Q: What does GW (G₀W₀@HSE06) give for C$_2$H$_6$Mg in P2$_1$/c?
A: The theoretical E$_{gap}$ is 4.92 eV.

Task: estimate the HSE06+D3 result for C7H5Br2NO2 in P-1 (at 1.5 GPa).
Answer: theoretical E$_{gap}$ 3.71 eV

Task: estimate the r2SCAN+rVV10 result for SnBr2 in Pnma (-1.5% uniaxial strain along [001]).
Answer: theoretical E$_{gap}$ 2.68 eV
Experiment gives unstrained SnBr2 (Pnma) a band gap of 3.4 eV (powder, 300 K, diffuse reflectance).

Task: estimate the DFT-HSE06 result for I3 Ru1 in C2/m (remark: doubtful).
Answer: theoretical E$_{gap}$ 0.78 eV